Calculated properties

TaW2Mo3N6 in P3m1
functional: PET-OMAD-S (machine-learned potential)
elastic constant C44: 42.87 GPa

L12 Ir$_3$Ta, biaxially strained by +2.25% in the (001) plane
functional: vdW-DF-C09
theoretical band gap: 0.00 eV

HfMgO$_3$ in #155
functional: DFT (PBEsol)
formation energy: -3.27 eV per atom

Cl$_8$NbSb in #65
functional: optB88-vdW
formation energy: -1.16 eV per atom

Bi4S3Te3, sheet, +3% uniaxial strain in its plane, at right angles to a shortest lattice vector
functional: PET-OMAD-S (machine-learned potential)
energy relative to the unstrained cell: 3.771 meV/atom
uniaxial stress, positive in tension: 1.339 N/m

O$_2$Ti in #180, biaxially strained by +2% in the (10$\bar{1}$0) plane, cell otherwise fixed
functional: DFT (PBE)
remark: without LO-TO splitting
highest zone-center phonon: 918 cm⁻¹
experimental value: unstrained O2Ti (rutile, P42/mnm): highest zone-centre phonon = 826 cm⁻¹ (Raman)

CNNbTa in #160, biaxially strained by -1% in the (0001) plane
functional: DFT (PBEsol)
volume: 10.7 Å³ per atom

Sc4InN5 in C2/m, -0.8% biaxial strain in the (001) plane
functional: PET-MAD-S 1.6 (machine-learned potential)
volume: 11.4 Å³ per atom

HgMgSeTe in #156
functional: WC
electron effective mass: 0.05 electron masses

beta-Be
functional: DFT (PBE)
bulk modulus: 122 GPa
experimental value: Be (hcp, P63/mmc): bulk modulus = 110 GPa

AuIn$_2$Pd$_2$ in #156
functional: PET-OMat-S (machine-learned potential)
elastic constant C44: 14.85 GPa

BaCaF4 in P4/mmm
functional: DFT (r2SCAN)
remark: doubtful
hole mass (harmonic mean over directions): 2.456 m_e

thortveitite-type In$_2$O$_7$Si$_2$, biaxially strained by +1% in the (001) plane
functional: DFT (PBEsol)
lattice constant a: 6.700 Å
lattice constant b: 8.745 Å
lattice constant c: 4.687 Å
density: 4.938 g/cm³
mean distance to the nearest neighbour: 1.727 Å
shortest distance from In to its first shell of neighbours: 2.132 Å
experimental value: In2O7Si2 (C2/m): a = 6.626, b = 8.604, c = 4.707 Å (single crystal, 300 K, single-crystal X-ray diffraction, on the paper's own axes); unstrained In2O7Si2 (C2/m): density = 5112 kg/m³

C$_2$HfSi in #160, biaxially strained by -1% in the (0001) plane
functional: DFT (PBEsol)
lattice constant a: 3.248 Å
lattice constant c: 16.77 Å
density: 7.494 g/cm³
mean distance to the nearest neighbour: 1.958 Å
shortest distance from Hf to its first shell of neighbours: 2.086 Å
longest distance from Hf to its first shell of neighbours: 2.211 Å

LaLuO$_3$ in #156
functional: WC
theoretical band gap: 4.00 eV
experimental value: LaLuO3 (Pnma): optical gap = 5.6 eV (at an unstated temperature, on a single crystal)

GeSiTa in #123
functional: DFT (PBEsol)
density of states within about 0.2 eV of the Fermi level: 0.268 states/eV per atom

YSc3Ga3N7 in I4mm
functional: DFT (PBEsol)
remark: doubtful: it includes the strain energy of another functional's geometry
formation energy: -1.38 eV per atom

I$_2$OTeV$_2$ in #25
functional: r²SCAN+rVV10
volume: 23.0 Å³ per atom

NbRu$_4$TaTi$_2$ in #123
functional: PET-OMAD-S (machine-learned potential)
formation energy: -0.49 eV per atom

CaCd2ZnO4 in P3m1
functional: DFT (PBEsol)
theoretical smallest direct gap: 0.569 eV

N$_7$Nb$_6$Ta in #187, biaxially strained by -1.2% in the (0001) plane
functional: DFT (PBE)
strain normal to the (0001) plane: 0.459 %

GeSi$_{11}$ in #8
functional: GFN1-xTB (tight binding)
volume: 22.2 Å³ per atom

Mg$_5$PbS$_3$Se$_3$ in #8
functional: DFT-LDA
volume: 25.4 Å³ per atom

AgLaSb$_2$ in #129
functional: MACE-MPA-0 (machine-learned potential)
volume: 27.1 Å³ per atom

ordered Nb$_{0.5}$Ta$_{0.5}$Si$_2$ in #51
functional: DFT (PBE)
remark: doubtful: it includes the strain energy of another functional's geometry
formation energy: -0.33 eV per atom

ordered GaAs$_{0.75}$P$_{0.25}$ in #215, in the unit cell of Al$_4$As$_3$P
functional: DFT (r2SCAN)
electron effective mass: 0.07 electron masses
experimental value: GaAs0.75P0.25 (alloy, F-43m): electron mass = 0.15 m_e (5.7e+18 carriers per cm³, 300 K, n-type, reflectivity and Faraday rotation)

ordered PbS$_{0.5}$Se$_{0.5}$ in #166, under 1.5 GPa pressure
functional: DFT (PBE)
lowest optical phonon at the zone centre (negative if imaginary): 50.90 cm⁻¹

normal spinel Mg$_2$O$_4$Ti in #227
functional: PBE+U
volume: 11.1 Å³ per atom

AsMgNa in #129, -1.5% [001] uniaxial strain
functional: GLLB-SC
theoretical smallest direct gap: 2.681 eV

Ga$_2$NiRu in #123, shear strain of +1.5% between the [100] and [001] directions
functional: DFT (r2SCAN)
density of states at the Fermi level: 0.307 states/eV per atom
mean Fermi velocity: 5.951 10⁵ m/s

Ga$_2$N$_4$ScY in #6
functional: PET-OMat-S (machine-learned potential)
bulk modulus: 134 GPa

BrINi in #160, biaxially strained by +3% in the (0001) plane, cell otherwise fixed
functional: DFT (PBE)
largest spin moment on one atom: 1.273 μB